DFT results

Formula & Space group & Case & Theory & Result & measured \\
\hline
Ni$_{10}$Si$_3$Zn$_3$ & Amm2, #38 & - & MACE-MPA-0 (machine-learned potential) & bulk modulus 166 GPa & - \\
GeRu$_4$Si$_3$ & R3, #146 & - & r2SCAN & atomic volume 13.4 Å3/atom & - \\
cubic perovskite barium stannate & - & biaxially strained by -1.2% in the (110) plane & PET-OMAD-S (machine-learned potential) & atomic volume 13.8 Å3/atom & unstrained BaSnO3 (Pm-3m): volume 13.87 Å³/atom (diffraction) \\
CHf$_2$N & R$\bar{3}$m, #166 & biaxially strained by +1% in the (11$\bar{2}$0) plane & LDA & density of states within about 0.2 eV of the Fermi energy 0.234 states/eV per atom; Fermi-surface average of v$_F$ 8.743 10⁵ m/s & - \\